In the lab, FeP2 (Pnnm) shows a band gap of 0.37 eV.
Q: What does DD-r2SCANH give for marcasite-type FeP2 (space group Pnnm)?
A: The calculated band gap Eg is 1.10 eV.

When AgGa0.5In0.5Te2 (alloy, I-42d) is measured, the band gap is 1.12 eV (film, 295 K, optical absorption edge).
Q: What does G0W0 with spin-orbit coupling give for GaInAg2Te4 (space group No. 82)?
A: The calculated band gap Eg is 0.99 eV.